In the lab, CK (I41/acd) shows a volume of 26.00 Å³/atom (diffraction).
Task: estimate the PBE+D3 result for CK (I4₁/acd).
Answer: volume 26.1 Å³ per atom

Q: What does SevenNet-0 (machine-learned potential) give for CuZn3 (P63/mmc)?
A: The volume is 13.8 Å³ per atom.